Calculated properties

Formula & Symmetry & experiment & Method & Result \\
\hline
Ga2BaTe4 & Cccm & - & r²SCAN & optical dielectric constant calculated with r2SCAN 7.55 \\
ThLaRb2O3N & Pbcm & - & HSE & calculated Eg 2.90 eV \\
CoMn3MoN5 & P63mc & - & r²SCAN & E_f -0.44 eV atom⁻¹ \\
V2O5 & Pnma & V2O5 (Pmmn): volume = 12.80 Å³/atom (292 K, diffraction) & r²SCAN+D4 & cell volume per atom 12.5 Å^3/atom \\